| compound | space group | case | expt. | functional | remark | result |
|---|---|---|---|---|---|---|
| Pd3CuAg2 | P-3m1 | - | - | PBEsol | - | polycrystalline longitudinal elastic wave velocity v_l 4.279 km/s; v_t (polycrystal) 1.700 km/s; θ_D from the mean sound velocity 233.5 K |
| HfMnFeP2 | F222 | - | - | r²SCAN+rVV10 | - | density of states N(E) averaged over approximately E_F ± 0.4 eV 0.484 states/eV per atom |
| Lu4N2O3 | C2/m | - | - | DSH+SOC | - | computed direct gap E_g,dir 4.060 eV |
| Sr5CaGeO8 | Immm | - | - | HSE06 | doubtful: it includes the strain energy of another functional's geometry | energy of mixing ΔE_mix (reference states: Ca6GeO8 and Sr6GeO8, both in space group Fm-3m) 13.17 meV per atom |
| ZnMgGeO4 | Imma | - | - | r2SCAN | without LO-TO splitting | highest-frequency Γ mode without LO–TO splitting 715 cm-1 |
| In2S3 | R-3 | - | In2S3 (beta, tetragonal, I41/amd): band gap 2.0 eV (single crystal, optical absorption) | HSE12+SOC | - | computed band gap 1.70 eV |
| Al2Zn2CaBa | P-3m1 | - | - | PET-OMAD-S (machine-learned potential) | - | formation enthalpy -0.24 eV atom⁻¹ |
| Ga3InP2Sb2 | R3m | - | - | r²SCAN+SOC | - | formation enthalpy -0.24 eV atom⁻¹ |
| Y2ScInN4 | P4/mmm | -1.5% biaxial strain in the (001) plane | - | BEEF-vdW | - | strain energy per atom 6.819 meV per atom; mean in-plane normal stress in the tension-positive convention -5.371 GPa |
| LiRhCa2N | P4/mmm | - | - | SG4 | - | density of states N(E) averaged over approximately E_F ± 0.2 eV 0.510 states/eV per atom |
| Be4Na4AsP3 | I4mm | at 9 GPa | - | LDA | - | computed direct gap E_g,dir 1.479 eV |
| Bi2Au2Ba | P21/m | - | - | HSE03+SOC | - | computed band gap 0.00 eV |
| Al5N2P3 | R3m | - | - | N12-SX | - | computed direct gap E_g,dir 0.946 eV |
| CuAu2SbSe4 | I-42m | - | - | r2SCAN | - | average volume per atom 25.5 Å^3/atom |
| Ta2Mo2GeSi | P4mm | - | - | PBEsol | without LO-TO splitting | highest-frequency Γ mode without LO–TO splitting 394 cm-1 |
| Ga5PAs3Sb | Imm2 | - | - | SCAN+rVV10 | - | average volume per atom 23.1 Å^3/atom |
| Al3BP3As | Pmm2 | +0.75% biaxial strain in the (001) plane | - | MACE-MPA-0 (machine-learned potential) | - | average volume per atom 19.0 Å^3/atom |
| Sr2MnZnO2Te2 | Cm | - | - | r²SCAN+rVV10 | - | directional harmonic mean hole mass ⟨1/m_h*⟩⁻¹ 0.784 mₑ; largest on-site spin moment 3.841 μB |
| PdCaSr2Ba | P4/mmm | - | - | MACE-MPA-0 (machine-learned potential) | - | average volume per atom 44.4 Å^3/atom |
| Ca3MgAs2N6 | P1 | - | - | PET-OMat-S (machine-learned potential) | - | v_t (polycrystal) 3.593 km/s; θ_D from the mean sound velocity 488.3 K |
| KICl | Cm | - | - | r2SCAN | doubtful | electron effective mass m* 1.16 mₑ |
| VTa2CN2 | Cm | - | - | r2SCAN | - | density of states N(E) averaged over approximately E_F ± 0.2 eV 0.539 states/eV per atom; mean ρ_0 × λ over crystal directions 12.62 10⁻¹⁶ Ω m² |
| In2SeS | P2/m | - | - | LDA | doubtful: it relaxed to a cell whose proportions differ from the given one's by over 8% | electron effective mass m* 0.26 mₑ |
| BeZnS2 | Pmn21 | - | - | SG4 | - | electron effective mass m* 0.39 mₑ |